Compound, Space group, Case, observed, Method, Remark, Result
TaNb2N3, No. 155, -, -, PBEsol, -, length of lattice vector a 5.077 Å; cell length c 8.587 Å; density 10.62 g/cm^3; ⟨dNN⟩ 2.212 Å; shortest center-to-vertex distance in the Nb coordination polyhedron 2.214 Å; maximum first-shell bond length around niobium 2.224 Å
Cs2AuSbCl6, No. 123, at 3 gigapascals, -, PBEsol, doubtful, D(EF) 0.133 states/eV per atom
NbSn3Se8, No. 187, [11-20] axis strained uniaxially by +1.2%, -, PBE+D3(BJ), -, volume 23 Å³/atom
ordered Zr0.5Ti0.5O2, No. 119, -, "Zr0.5Ti0.5O2 (alloy, Pbcn): highest zone-centre phonon = 799 cm⁻¹ (Raman spectroscopy)", PBEsol, without LO-TO splitting, highest-frequency Γ mode without LO–TO splitting 660 cm^-1
Sr5Fe2IrO10, No. 139, -, -, PBE+U, -, formation energy -2.3 eV atom⁻¹
IrSe2, No. 164, under biaxial strain of -1.2% in the (0001) plane, unstrained IrSe2 (Pnma): volume = 19.35 Å³/atom (diffraction), PBE+D3(BJ), -, volume 19 Å³/atom
ZrTiSn2S8, -, "free-standing 2D crystal, under an in-plane biaxial strain of +3%", -, r2SCAN, -, ionization energy 7.1 eV
Rb2Zr2O5, No. 123, -, -, PBE, -, volume 17 Å³/atom
Cs2KYCl6, No. 225, -, -, PBEsol, without LO-TO splitting, highest-frequency Γ mode without LO–TO splitting 286 cm^-1
Sb7GaP4As4, Pmm2, -, -, PET-OMAD-S (machine-learned potential), -, formation energy 0.0 eV atom⁻¹
MnFeGe2O6, No. 15, -, -, r2SCAN, -, maximum atom-resolved spin moment 4.540 μ_B
SnYSbTe4, -, "free-standing 2D crystal, in the SnBiSbTe4 lattice", -, PBEsol+SOC, doubtful, ionization energy 5.8 eV
RbLiSO, No. 156, -, -, SevenNet-0 (machine-learned potential), -, second-order elastic constant C11 32.33 GPa; second-order elastic constant C12 33.27 GPa; second-order elastic constant C13 17.16 GPa; second-order elastic constant C33 44.13 GPa; second-order elastic constant C44 -22.10 GPa
ScSb, P63/mmc, -, -, PBE, doubtful, density of states within about 0.2 eV of the Fermi energy 0.103 states/eV per atom
ferroelectric orthorhombic ZrO2, -, under biaxial strain of +1% in the (001) plane, "unstrained ZrO2 (monoclinic, P21/c): highest zone-centre phonon = 757 cm⁻¹ (highest Raman-active mode, Raman spectroscopy)", PET-OMAD-S (machine-learned potential), without LO-TO splitting, highest-frequency Γ mode without LO–TO splitting 685 cm^-1
Zr5C3Si2, No. 166, at 3 gigapascals, -, LDA, "doubtful: the average over energy may be far from the value at the Fermi level itself, and can even change the other way", density of states within about 0.2 eV of the Fermi energy 0.281 states/eV per atom